compound; symmetry; case; theory; remark; result; lab value
Ta₂VB₆; No. 166; molybdenum substitutional on vanadium, 1 in 4; AM05; doubtful: it includes the strain energy of another functional's geometry; substitution energy 1.29 eV; -
Tl₂ZnICl₃; No. 4; -; PBE; doubtful; me* 0.89 m0; -
CsRbPdCl₆; No. 216; -; PET-MAD-S 1.6 (machine-learned potential); -; formation energy from the elements -1.45 eV/atom; -
Ti₃Ta₂Si₃; No. 40; scandium substitutional on tantalum (15-fold site), 12.5% Sc; r²SCAN; -; "a 5.184 Å; unit-cell edge length b 7.526 Å; cell parameter along the c axis 12.96 Å; mean distance between the dopant and its 15 nearest neighbours 3.057 Å; relative change in volume per atom 1.019 %"; -
CrB-type niobium monoboride (001) surface; No. 63; 4.7 Å film; PBEsol; -; E_surf 3.60 J m⁻²; -
Zn4SSeTe2; Cm; -; PBE; without LO-TO splitting; maximum zone-center phonon frequency (no LO-TO splitting) 274 cm^-1; -
Li₄H₈O₄I₂BrCl; No. 6; -; r²SCAN; doubtful: it includes the strain energy of another functional's geometry; formation energy from the elements -1.35 eV/atom; -
Au2O3; Fdd2; (010) surface, 9.6 Å film; MACE-MPA-0+D3(BJ) (machine-learned potential); -; E_surf 1.29 J m⁻²; -
BP; -; (110) film, about 11 Å thick, with As for the outermost P; PBE; -; calculated energy gap 0.33 eV; -
zirconium diselenide; No. 194; freestanding sheet, 2 layers; PBE+D3(BJ); -; electron affinity χ 5.61 eV; ZrSe2 (P-3m1): electron affinity = 5.02 eV ((001) face, photoemission threshold minus known band gap)
Tl₂TiF₆; No. 164; -; SevenNet-0 (machine-learned potential); -; "elastic constant C44 7.95 GPa; Poisson's ratio (Hill) 0.372; vL (polycrystal) 2.375 km/s; transverse acoustic velocity vT in polycrystalline form 1.071 km/s; Debye temperature from elastic wave velocities 138.7 K"; -
niobium disilicide; -; (0001)-oriented film, about 13 Å thick, with Ta for the outermost Nb; vdW-DF2; -; electron work function 4.21 eV; -